## rock-salt YSe (space group Fm-3m)
DFT (PBEsol) results
DOS near E<sub>F</sub> (about ±0.2 eV): 0.490 states/eV per atom
average v<sub>F</sub>: 8.541 10⁵ m/s
Drude plasma energy ħω_p averaged over directions: 6.536 eV
(ρλ)_avg over directions: 10.39 10⁻¹⁶ Ω m²

## CsLiZnF4 (space group P4/mmm)
rVV10 results
heat of formation: -2.62 eV/atom

## DyFeCo4 (space group P-6m2), +1% biaxial strain in the (0001) plane
DFT (PBEsol) results
calculated VBM–CBM gap: 0.00 eV

## Mg<sub>2</sub>Ag<sub>3</sub>In<sub>3</sub> (space group P-6m2, hexagonal)
DFT (PBE) results
heat of formation: -0.09 eV/atom

## Al<sub>3</sub>B<sub>3</sub>N<sub>5</sub>As (space group Amm2, orthorhombic)
rev-vdW-DF2 results
DOS near E<sub>F</sub> (about ±0.4 eV): 0.125 states/eV per atom

## CsRbLi4I6 (space group C2/m)
DFT (PBE) results
atomic volume: 37.4 A^3/atom

## LiCaSb (space group P4/nmm, tetragonal), +3% (001) biaxial strain, out-of-plane dimension fixed
PET-OMat-S+D3(BJ) (machine-learned potential) results
lowest ω<sub>opt</sub>(Γ) (< 0 if imaginary): 81.13 cm^-1

## BaSrTiSnO<sub>6</sub> (space group Pmmm, orthorhombic), under 5 GPa pressure
DFT (PBE) results
calculated VBM–CBM gap: 2.68 eV

## Pb<sub>2</sub>Ti<sub>4</sub>O<sub>9</sub>F<sub>2</sub> (space group C2/m, monoclinic), [010]–[100] shear strain: +2.25%
DFT (PBEsol) results
calculated lowest direct bandgap: 2.642 eV

## TiSn<sub>2</sub>S<sub>3</sub>Se<sub>3</sub> (space group P3m1, trigonal)
LAK results
remark: doubtful: it includes the strain energy of another functional's geometry
heat of formation: -0.69 eV/atom

## PdFe<sub>2</sub> (space group Fmmm, orthorhombic)
DFT (PBE) results
atomic volume: 13.3 A^3/atom

## Ti<sub>2</sub>MoN<sub>3</sub> (space group P-3m1, trigonal)
r2SCAN meta-GGA results
DOS near E<sub>F</sub> (about ±0.2 eV): 0.488 states/eV per atom

## PbBr<sub>2</sub> (lead bromide) (space group Cmce, orthorhombic), biaxially strained by +0.5% in the (001) plane
DFT-LDA results
remark: without LO-TO splitting
ω<sub>max</sub>(Γ): 153 cm^-1

## Ga2AlAs3 (space group P3m1), +1.5% biaxial strain in the (0001) plane
PET-OMAD-S+D3(BJ) (machine-learned potential) results
lowest ω<sub>opt</sub>(Γ) (< 0 if imaginary): 51.77 cm^-1

## TiNbCo<sub>6</sub> (space group P-6m2, hexagonal)
MACE-MPA-0 (machine-learned potential) results
B<sub>0</sub>: 205 GPa

## Ba<sub>2</sub>LaTaO<sub>6</sub> (space group C2/m, monoclinic), biaxially strained by +2% in the (001) plane
PW91 results
calculated VBM–CBM gap: 3.51 eV

## ordered Sb<sub>2</sub>S<sub>1.5</sub>Se<sub>0.5</sub>Te, two-dimensional crystal, uniaxially strained by +2% along a shortest lattice vector
PW91 results
remark: doubtful
conduction band minimum below the vacuum level: 4.68 eV

## YCo<sub>2</sub>NiO<sub>6</sub> (space group Cmcm, orthorhombic)
PBE+U results
highest spin magnetic moment among all atomic sites: 2.720 Bohr magnetons

## CoPtAl<sub>2</sub> (space group P4/mmm, tetragonal)
LDA (VWN) results
DOS near E<sub>F</sub> (about ±0.2 eV): 0.514 states/eV per atom
average v<sub>F</sub>: 4.317 10⁵ m/s
spin polarization around the Fermi energy: -8.26 %
highest spin magnetic moment among all atomic sites: 0.559 Bohr magnetons

## SnC (tin carbide) (space group P3m1, trigonal)
vdW-DF-cx results
DOS near E<sub>F</sub> (about ±0.2 eV): 0.230 states/eV per atom

## In<sub>3</sub>PAsSb (space group Cm, monoclinic), biaxially strained by +2.4% in the (100) plane
SevenNet-l3i5 (machine-learned potential) results
atomic volume: 31.6 A^3/atom

## MoSeTe (space group P-3m1), +1.5% biaxial strain in the (0001) plane
rev-vdW-DF2 results
strain-induced change in total energy: 5.122 meV per atom
average in-plane stress (tensile positive): 2.509 GPa

## CuZn<sub>2</sub>O<sub>3</sub> (space group I-4m2, tetragonal)
DFT (PBE) results
net magnetization: 0.00 μB/atom

## FeSi-type OsSi (space group P213), +2% biaxial strain in the (111) plane
r2SCAN meta-GGA results
strain-induced change in total energy: 16.15 meV per atom
average in-plane stress (tensile positive): 9.280 GPa

## ZrWSe<sub>2</sub>Te<sub>2</sub> (space group P2/m, monoclinic)
DFT (PBEsol) results
DOS near E<sub>F</sub> (about ±0.2 eV): 0.557 states/eV per atom

## AgInPCl (space group P-6m2, hexagonal)
SCAN results
DOS near E<sub>F</sub> (about ±0.2 eV): 0.482 states/eV per atom
average v<sub>F</sub>: 5.562 10⁵ m/s

## AlB3N4 (space group Pmm2), at 4 GPa
PBE+D3(BJ) results
remark: doubtful
hole eff. mass (directional harmonic avg.): 1.157 m_0

## MnCr<sub>2</sub>O<sub>4</sub> (manganese chromite) (space group F-43m, cubic), biaxially strained by +2% in the (001) plane
DFT (PBEsol) results
atomic volume: 10.6 A^3/atom
lab value: unstrained MnCr2O4 (Fd-3m): volume = 10.72 Å³/atom (diffraction)

## rock salt tin telluride (space group Fm-3m, cubic), biaxially strained by -1% in the (001) plane
DFT (PBE) results
strain-induced change in total energy: 2.517 meV per atom
average in-plane stress (tensile positive): -1.201 GPa

## ordered Si<sub>0.5</sub>Sn<sub>0.5</sub> (space group P6<sub>3</sub>mc, hexagonal), +1% axial strain in the [1-100] direction
GFN1-xTB (tight binding) results
atomic volume: 27.6 A^3/atom

## MnPdAs<sub>2</sub>O<sub>7</sub> (space group C2/c, monoclinic)
r2SCAN meta-GGA results
highest spin magnetic moment among all atomic sites: 4.550 Bohr magnetons

## AlBSb<sub>2</sub> (space group P-6m2, hexagonal)
PBE+D3 results
calculated VBM–CBM gap: 0.00 eV